First-principles data

DFT (r2SCAN) gives K<sub>2</sub>GaAlO<sub>4</sub> (space group I-4) an E<sub>f</sub> of -2.42 eV atom⁻¹.
DFT (PBEsol) gives YZrCu<sub>2</sub>Al<sub>2</sub> (space group P-6m2) an E<sub>f</sub> of -0.41 eV atom⁻¹.
DFT (PBEsol) predicts that Al<sub>2</sub>O<sub>3</sub> (space group R3m) has an E<sub>f</sub> of -3.00 eV atom⁻¹. When Al2O3 (corundum, R-3c) is measured, the formation enthalpy is -1675.7 kJ/mol (single crystal, 298.15 K, combustion calorimetry).
hybrid DFT (HSE06) gives MoB (space group I4<sub>1</sub>/amd) (remark: doubtful: it includes the strain energy of another functional's geometry) an E<sub>f</sub> of -0.55 eV atom⁻¹. When it is measured, the formation enthalpy is -104 kJ/mol (at 298 K).